| formula | symmetry | case | theory | remark | result | measured |
|---|---|---|---|---|---|---|
| hexagonal Rb3Sb | P63/mmc | (0001) surface, 5.6 Å film | PBEsol | - | valence band maximum below the vacuum level 2.10 eV | Rb3Sb (P63/mmc): ionisation energy = 2.2 eV (film, effective photoemission threshold of photocathode) |
| TaMoS2Se2 | P-6m2, #187 | phosphorus dopant on a sulfur site (P_S), 1 in 8 | rev-vdW-DF2 | - | mean density of states in a window of roughly ±0.4 eV centred on EF 0.447 states/eV per atom | - |
| AuGa2 | - | (111)-oriented slab, about 7 Å thick | PBE | - | lattice parameter along the a axis 4.391 Å; avg. NN distance rNN 2.671 Å; thickness t measured between outermost atomic centres 5.233 Å | - |
| TiMoC | P3m1, #156 | - | PBE | without LO-TO splitting | highest Γ-point phonon frequency 647 cm⁻¹ | - |
| Ni2In3(0001) surface | P-3m1, #164 | 16.1 Å film | PBE | - | mean density of states in a window of roughly ±0.2 eV centred on EF 0.417 states/eV per atom | - |
| chromium sulfide bromide (CrSBr) | - | 2D slab | LDA | - | E_vac − E_CBM 5.22 eV | - |
| VW4Ge3Si7 | Cm | neutral Si vacancy (site 6 of 7), 30-atom cell | r2SCAN | - | mean density of states in a window of roughly ±0.4 eV centred on EF 0.348 states/eV per atom | - |
| Hf2TiSe6 | C2/m, #12 | 2D slab, 1 layer | LDA | doubtful | mean density of states in a window of roughly ±0.2 eV centred on EF 0.160 states/eV per atom | - |
| TiTaNbAl9 | Fmm2, #42 | neutral missing aluminum atom (V_Al) (next to 8 Al, 2 Ta and 2 Ti), 36-atom cell | r2SCAN | - | average outward displacement of the defect's nearest neighbors -0.043 Å; maximum atomic displacement in the host lattice 0.161 Å | - |
| ordered Mg0.2Zn0.8S0.8Se0.2 | R3m, #160 | - | PBEsol | - | calculated electronic band gap 1.59 eV | - |
| Sn3CSi12 | P3m1 | - | PET-OMat-S (machine-learned potential) | - | E_f 0.19 eV per atom | - |
| Janus PtSSe | P3m1 | sheet, 1 layer | PBEsol | doubtful | E_vac − E_CBM 4.84 eV | - |
| ordered InTe0.5S0.5(1 0 0) surface | Pmn21, #31 | 4.2 Å film | PW91 | - | valence band maximum below the vacuum level 5.28 eV | - |
| ordered Hf0.5Zr0.5S2 | C2/m, #12 | 2D slab, 2 layers | HSE06@PBE | - | E_vac − E_CBM 4.90 eV | - |
| GaAl3O6 | R3 | neutral Ga vacancy, 40-atom cell, from the pure elements | PBEsol+D3 | doubtful: it includes the strain energy of another functional's geometry | defect formation enthalpy ΔHf 9.32 eV | - |
| cubic potassium hexafluorosilicate | - | - | HSE06@PBE | - | calculated lowest direct band-gap energy E_dir 9.449 eV | optical gap = 9.6 eV (powder, 7.3 K, exciton peak in synchrotron VUV luminescence excitation spectrum) |
| ordered Cd0.5Mg0.5S0.5Te0.5 | P3m1, #156 | - | PBEsol | - | E_f -0.72 eV per atom | - |
| PtNi3Al4 | P4/mmm, #123 | silver dopant on a nickel site (Ag_Ni) (site 2 of 2), 16.7% Ag | PBE | - | mean density of states in a window of roughly ±0.4 eV centred on EF 0.375 states/eV per atom | - |
| Ta2NbGe6(0 0 1) surface | C222, #21 | 20.3 Å film | SCAN | doubtful: it includes the strain energy of another functional's geometry | surface formation energy 1.97 J/m^2 | - |
| Al4AsP3 | Cm | - | PET-OMat-S (machine-learned potential) | - | E_f -0.58 eV per atom | - |
| ordered Na2Si0.5Ge0.5S3 | Cm, #8 | - | PBE | - | mean nearest-neighbor distance dNN(S) 2.165 Å | - |
| dicobalt carbide (Co2C) | Pnnm, #58 | (1 0 0) facet, 4.3 Å film | r2SCAN | - | magnetization M 0.64 μB/atom | - |
| BiSbI6 | R3 | sheet, 2 layers | revPBE+D3 | - | E_vac − E_CBM 3.54 eV | - |
| mercury sulfide (HgS) | P63mc, #186 | (10-10) facet, 7.2 Å film | LDA | doubtful: it includes the strain energy of another functional's geometry | surface formation energy 0.58 J/m^2 | - |